ZnV2O6 [Amm2, no. 38], biaxially strained by -1% in the (001) plane by MACE-MPA-0 (machine-learned potential) -> cell volume per atom 15.6 Å3/atom [experiment: unstrained ZnV2O6 (C2): volume = 11.07 Å³/atom (diffraction)]
TiW5 [P-3m1, no. 164] by r²SCAN -> cell volume per atom 15.8 Å3/atom
Ba2ScBiO6 [R-3] by optB88-vdW -> cell volume per atom 15.0 Å3/atom
K2PbI4 [C2/m, no. 12] by MACE-MPA-0 (machine-learned potential) -> cell volume per atom 46.1 Å3/atom
SrLa [P-3m1, no. 164] by r²SCAN -> cell volume per atom 46.0 Å3/atom
Cs2H2TeSe [P1] by r²SCAN -> cell volume per atom 37.6 Å3/atom
zinc-blende ZnTe, +2.4% strain applied along the [001] axis by r²SCAN -> cell volume per atom 28.8 Å3/atom [experiment: unstrained ZnTe (F-43m): volume = 28.08 Å³/atom (diffraction)]
Ba2Zn2Sb2O [P63/mmc] by AM05 -> cell volume per atom 26.0 Å3/atom
SnGeSi3 [R3m] by HSE -> cell volume per atom 23.3 Å3/atom
Nb2Se5 [C2/m, no. 12] by GGA-PBEsol -> cell volume per atom 33.2 Å3/atom
Rb2AgInI4 [P2/m, no. 10] by r²SCAN -> cell volume per atom 42.9 Å3/atom
Cd4S2SeTe [I-42m, no. 121] by HSE -> cell volume per atom 28.7 Å3/atom
ZnO [P6_3mc, no. 186] by r²SCAN -> cell volume per atom 11.8 Å3/atom
RaZrO3 [Pm-3m] by OFR2 -> cell volume per atom 15.1 Å3/atom
Al4PAs3 [Amm2, no. 38] by WC -> cell volume per atom 22.3 Å3/atom
MgZrF6 [Fm-3m] by PET-MAD-S 1.6 (machine-learned potential) -> cell volume per atom 15.9 Å3/atom
Rb2Na2MgZn3P4 [Fmm2, no. 42] by r²SCAN -> cell volume per atom 23.4 Å3/atom
alpha-W2C [P-3m1, no. 164] by SG4 -> cell volume per atom 12.4 Å3/atom
Tl3BiSe4 [I4/mmm, no. 139] by LDA -> cell volume per atom 26.5 Å3/atom
MgS [R3m, no. 160] by r²SCAN+D3(BJ)-ATM -> cell volume per atom 22.4 Å3/atom [experiment: MgS (Fm-3m): volume = 17.61 Å³/atom (diffraction)]
CaCoAuGe2 [F222, no. 22] by PET-OMat-S (machine-learned potential) -> cell volume per atom 18.8 Å3/atom
HfSeH2 [R-3m], -3% biaxial strain in the (0001) plane by MACE-MPA-0+D3(BJ) (machine-learned potential) -> cell volume per atom 11.8 Å3/atom
Sr3CaS2O2 [Cmmm] by AM05 -> cell volume per atom 21.8 Å3/atom
TaIn2 [P4/mmm, no. 123] by r²SCAN+SOC -> cell volume per atom 21.4 Å3/atom
ZrRhNiCu [Pmmm, no. 47], +1.5% strain applied along the [001] axis by GGA-PBEsol -> cell volume per atom 13.8 Å3/atom
Sc2Ni3Rh3B4 [Cmmm, no. 65] by r²SCAN -> cell volume per atom 11.5 Å3/atom
SnGe [F-43m, no. 216], biaxially strained by +1.5% in the (001) plane by LDA -> cell volume per atom 28.2 Å3/atom
BaSrIr2Ge6 [Amm2, no. 38] by HSE -> cell volume per atom 20.6 Å3/atom
MgCdZn2TeS3 [Cm, no. 8] by GGA-PBEsol -> cell volume per atom 23.4 Å3/atom
Ti4Mo [C2/m, no. 12] by r²SCAN -> cell volume per atom 16.7 Å3/atom
β-InSe, -1% strain applied along the [1-100] axis by PET-OMat-S+D3(BJ) (machine-learned potential) -> cell volume per atom 29.4 Å3/atom
HfZrPtS6 [Cm, no. 8] by r²SCAN+rVV10 -> cell volume per atom 21.4 Å3/atom